| formula | symmetry | case | method | remark | result | experiment |
|---|---|---|---|---|---|---|
| Cs2LiAlCl6 | Fm-3m | 1 GPa | G0W0+BSE | - | binding energy of the first direct exciton 0.817 eV; refractive index at 589 nm including excitonic effects 1.780 | - |
| Mg2CdZn2Te5 | R3m | - | PBEsol | doubtful | mean high-frequency relative permittivity 7.534; lattice thermal conductivity at 300 K, averaged over x, y and z 3.972 W m⁻¹ K⁻¹; κph(300 K) perpendicular to the c axis 4.554 W m⁻¹ K⁻¹; lattice thermal conductivity in the c direction at 300 K 2.808 W m⁻¹ K⁻¹; average lattice thermal conductivity of the isotopically pure crystal at 300 K 4.059 W m⁻¹ K⁻¹; long-wavelength refractive index n∞ averaged over polarisation directions 2.745 | - |
| Ba2IrO4 | I4/mmm | - | PET-MAD-S 1.6 (machine-learned potential) | - | wavenumber of the lowest-lying optical phonon at the Brillouin zone centre (negative if imaginary) 98.80 1/cm | - |
| ferroelectric LN | R3c | [0001], [1-100] shear strain component = +3.6% | PBEsol | without LO-TO splitting | maximum zone-center phonon frequency (no LO-TO splitting) 877 1/cm | unstrained LiNbO3 (R-3): highest zone-centre phonon = 738 cm⁻¹ (powder, Raman scattering) |
| Hg5Zn2Te7 | I-4m2 | - | Stillinger-Weber (force field) | - | wavenumber of the lowest-lying optical phonon at the Brillouin zone centre (negative if imaginary) 21.22 1/cm | - |
| LuHfSbO6 | P312 | - | r²SCAN | - | wavenumber of the lowest-lying optical phonon at the Brillouin zone centre (negative if imaginary) 84.55 1/cm; mean high-frequency relative permittivity 3.917; long-wavelength refractive index n∞ averaged over polarisation directions 1.979; optical anisotropy Δn (ne − no) -0.163 | - |
| In2Al2AsP3 | P-4m2 | - | PBEsol | - | calculated min. direct gap 1.371 eV | - |
| AuNiP | P4/nmm | - | PBEsol | - | density of states N(E) averaged over approximately EF ± 0.2 eV 0.682 states/eV per atom; isotropically averaged Drude plasma energy 5.559 eV; basal-plane Drude plasma energy ħω_p 5.761 eV; Drude plasma energy ħω_p along the c axis 5.132 eV; direction-averaged ρλ 8.761 10⁻¹⁶ Ω m²; resistivity–mean free path product in the basal plane 8.401 10⁻¹⁶ Ω m² | - |
| RbNiBiF6 | P3 | - | PBEsol | - | K0 19 GPa | - |
| YAgGe2S4 | P2/m | - | PBEsol | - | Voigt–Reuss–Hill shear modulus 34.65 GPa; VRH Young's modulus 90.26 GPa; Poisson's ratio (Voigt–Reuss–Hill average) 0.302; longitudinal acoustic velocity (polycrystalline average) 4.994 km/s; transverse sound velocity vt of the polycrystalline aggregate 2.657 km/s | - |
| AgBaIrH6 | F-43m | same cell size and shape as NaBaIrH6 | HSE06 | - | calculated Eg 4.41 eV | - |
| Pt3Al | Pm-3m | - | optB86b-vdW | - | density of states N(E) averaged over approximately EF ± 0.2 eV 0.688 states/eV per atom; ⟨vF⟩ 3.818 10⁵ m/s | - |
| LaYGa2 | P4/mmm | - | LDA (VWN) | - | density of states N(E) averaged over approximately EF ± 0.2 eV 0.582 states/eV per atom; ⟨vF⟩ 3.928 10⁵ m/s | - |
| Ti4ZnInO2 | P-6m2 | - | SOGGA | - | density of states N(E) averaged over approximately EF ± 0.2 eV 0.645 states/eV per atom | - |
| Si7C | Pmm2 | +2.4% uniaxial strain along [010] | PET-MAD-S 1.6 (machine-learned potential) | - | atomic volume 17.5 Å^3/atom | - |
| CsNaSe | P4/nmm | - | PBEsol | - | mean high-frequency relative permittivity 4.237; long-wavelength refractive index n∞ averaged over polarisation directions 2.058; optical anisotropy Δn (ne − no) -0.007 | - |
| NaBaSb | F-43m | - | PBEsol | - | wavenumber of the lowest-lying optical phonon at the Brillouin zone centre (negative if imaginary) 112.0 1/cm; lattice thermal conductivity at 300 K, averaged over x, y and z 1.769 W m⁻¹ K⁻¹; average lattice thermal conductivity of the isotopically pure crystal at 300 K 1.774 W m⁻¹ K⁻¹ | - |
| Y3Au3Ag3Al2Ga | Imm2 | - | PBEsol | - | density of states N(E) averaged over approximately EF ± 0.4 eV 0.377 states/eV per atom | - |
| NiCu2Pt | P4/mmm | - | PBEsol | - | atomic volume 12.1 Å^3/atom | - |
| P2OS2 | Cmc21 | - | r²SCAN+D3(BJ) | - | ΔHf -0.50 eV atom⁻¹ | - |
| BeCdSe2 | Cm | 1 GPa | evGW@r²SCAN | - | calculated min. direct gap 3.028 eV | - |
| ZrSn2O6 | P-31m | same cell size and shape as ZrGe2O6 | LDA | - | wavenumber of the lowest-lying optical phonon at the Brillouin zone centre (negative if imaginary) 54.33 1/cm | - |
| MoAgNi2 | I-4m2 | - | MACE-MPA-0 (machine-learned potential) | without LO-TO splitting | maximum zone-center phonon frequency (no LO-TO splitting) 222 1/cm | - |
| Ta2Ru2CN3 | Pmm2 | - | OFR2 | - | density of states N(E) averaged over approximately EF ± 0.2 eV 0.491 states/eV per atom | - |
| RhPt2Zn | Cmmm | -3% biaxial strain in the (001) plane | LDA | - | density of states N(E) averaged over approximately EF ± 0.2 eV 0.760 states/eV per atom; ⟨vF⟩ 4.930 10⁵ m/s; strain energy per atom 37.63 meV/atom; mean in-plane normal stress in the tension-positive convention -13.98 GPa | - |
| Hf3Zn2In | P4/mmm | - | r²SCAN | - | density of states N(E) averaged over approximately EF ± 0.2 eV 0.728 states/eV per atom | - |
| BeCdSn2P4 | I-4 | - | r²SCAN | without LO-TO splitting | maximum zone-center phonon frequency (no LO-TO splitting) 517 1/cm | - |
| Sr3SSe2 | P-3m1 | uniaxial [1-100] strain of -0.5% | r²SCAN | without LO-TO splitting | maximum zone-center phonon frequency (no LO-TO splitting) 236 1/cm | - |
| AuCdAs | P3m1 | - | HSE06 | doubtful: it relaxed to a cell whose proportions differ from the given one's by over 8% | c44 -16.29 GPa | - |
| AlB3Sb2As2 | Cm | - | B3LYP+SOC | - | calculated Eg 0.90 eV | - |
| CdGa2Te2Se2 | C2 | - | PET-OMat-S (machine-learned potential) | - | wavenumber of the lowest-lying optical phonon at the Brillouin zone centre (negative if imaginary) 50.61 1/cm | - |
| ordered Mg0.5Cd0.5 | P4/mmm | same cell size and shape as PdCd | PBEsol | - | density of states N(E) averaged over approximately EF ± 0.2 eV 0.281 states/eV per atom; isotropically averaged Drude plasma energy 8.883 eV; basal-plane Drude plasma energy ħω_p 8.544 eV; Drude plasma energy ħω_p along the c axis 9.525 eV; direction-averaged ρλ 8.579 10⁻¹⁶ Ω m²; resistivity–mean free path product in the basal plane 9.248 10⁻¹⁶ Ω m² | - |